DFT results

We ran HSE06@PBE on ordered Sn0.5Ge0.1Si0.4 (Imm2, #44) (-2% isotropic strain within the (001) plane) and found that its theoretical minimum direct band gap is 1.381 eV. We ran GGA-PBEsol on AlRuCe2O6 (P4/mmm, #123) and found that its average volume per atom is 11 Å³ per atom. When Sn2GeSiO8 (Pm, #6) (-0.75% isotropic strain within the (001) plane) is calculated with GGA-PBEsol, the hole effective mass (harmonic mean over directions) is 1.626 m₀, the strain energy per atom is 1.202 meV per atom and the mean in-plane normal stress in the tension-positive convention is -2.247 GPa. When tetradymite-type Sb2SeTe2 (under uniaxial strain of +0.75% in the [11-20] direction) is calculated with PBE+D3(BJ), the lowest optical phonon frequency at Γ (imaginary shown as negative) is 48.95 cm⁻¹. When GaAgY2 (P4/mmm, #123) is calculated with LAK, the near-Fermi-level density of states (DOS, window half-width ≈ 0.2 eV) is 0.590 states/eV per atom and the Fermi-surface average of vF is 4.093 10⁵ m/s. When strontium tin oxide (SrSnO3) (Imma, #74) is calculated with GGA-PBE, the static dielectric constant ε0 is 21. In experiments on SrSnO3 (Pnma), the static permittivity is 12 (ceramic). When laffittite (HgAgAsS3) is calculated with r²SCAN, the average volume per atom is 23 Å³ per atom. In experiments on HgAgAsS3 (Cc), the volume is 21.86 Å³/atom (diffraction). We ran r²SCAN on LiMn2S4 (Fd-3m) and found that its net magnetization is 1.0 μB per atom. When Hf2GeSiO8 (Pmmm, #47) is calculated with HSE06@PBE, the theoretical energy gap is 3.1 eV. When Heusler GaMnCo2 (Fm-3m, #225) is calculated with r²SCAN, the near-Fermi-level density of states (DOS, window half-width ≈ 0.2 eV) is 0.584 states/eV per atom, the Fermi-surface average of vF is 2.435 10⁵ m/s, the near-EF spin polarization is 27.32 % and the largest local spin magnetic moment μ_spin is 2.864 μ_B. Experiment gives it an ordered moment of 3 μB (L21, for Mn). When TlGeBrI2 (Cm) (on the lattice of CsGeBrI2) is calculated with GW (G₀W₀@PBE), the theoretical energy gap is 1.4 eV. We ran GFN1-xTB (tight binding) on Co3IrSi4 (R3, #146) and found that its average volume per atom is 12 Å³ per atom.